Q: What does Tersoff (force field) give for ST12 Si?
A: The volume is 19.1 Å3/atom.
In experiments on Si (Fd-3m), the volume is 20.02 Å³/atom (300 K, diffraction).

Task: estimate the PBE result for Sn3S2Se in P-3m1.
Answer: volume 25.9 Å3/atom

Task: estimate the PBEsol result for cubic CsSnBr3 in Pm-3m (+1.2% biaxial strain in the (111) plane).
Answer: volume 38.4 Å3/atom

Q: What does MEAM (force field) give for rock salt TiN in Fm-3m ((001) biaxial strain, ε = -1.5%)?
A: The volume is 9.4 Å3/atom.
In the lab, unstrained TiN (Fm-3m) shows a volume of 9.49 Å³/atom (diffraction).

Q: What does PET-OMat-S (machine-learned potential) give for SnSi11 in P-4m2 ((001) biaxial strain, ε = +2%)?
A: The volume is 22.0 Å3/atom.

Task: estimate the PBEsol result for TaV3O8 in Amm2 (uniaxial strain ∥ [010]: +0.5%).
Answer: volume 12.0 Å3/atom

Q: What does PET-MAD-S 1.6 (machine-learned potential) give for rock salt SrS (uniaxial strain ∥ [001]: +1%)?
A: The volume is 27.9 Å3/atom.
In the lab, unstrained SrS (Fm-3m) shows a volume of 27.26 Å³/atom (diffraction).

Q: What does PBE give for MnFeNi6 in P4/mmm (+0.8% uniaxial strain along [001])?
A: The volume is 11.3 Å3/atom.